Calculated properties

Ga3AlPAs3 [Pmm2, no. 25], Si substituting for Al, 1 in every 4 substituted | DFT-PBEsol | calculated widest DOS gap near the Fermi level EF 0.880 eV | calculated energy of the lowest unoccupied state relative to the highest occupied state 0.000 eV
InGa2Al5As8 [Cm, no. 8], neutral antisite In on the Ga sublattice (site 2 of 2), 32-site supercell | PBEsol+D3 | calculated widest DOS gap near the Fermi level EF 0.885 eV | calculated energy of the lowest unoccupied state relative to the highest occupied state 0.885 eV
Pt4Ni3Al2 [C2/m, no. 12], Co substituting for Pt (next to 4 Al, 4 Ni and 4 Pt), 1 in every 16 substituted | r2SCAN+rVV10 (remark: doubtful: the cells may be in different spin or electronic states, so their differences needn't come from the stated change) | substitutional energy 0.43 eV
Mg5ZnGa6 [Immm, no. 71], In substituting for Mg (site 1 of 3), 1 in every 15 substituted | DFT-PBEsol | DOS within ~0.4 eV of EF 0.353 states/eV per atom
SnZrS3 [Pnma] | optB88-vdW | calculated VBM–CBM gap 1.00 eV [measured: band gap 1.21 eV (powder, optical measurement)]
Sn4S3Se3Te2 [Pm, no. 6] | r2SCAN+D3(BJ) | a 6.620 Å | b 3.821 Å | cell parameter along the c axis 12.60 Å
TiO [P-62m, no. 189], Ta substituting for Ti (6-fold site), 1 in every 18 substituted | DFT-HSE06 | DOS within ~0.4 eV of EF 0.209 states/eV per atom
V11Ir [Immm, no. 71] | SevenNet-0 (machine-learned potential) | lowest optical phonon frequency at Γ (imaginary shown as negative) 57.77 cm⁻¹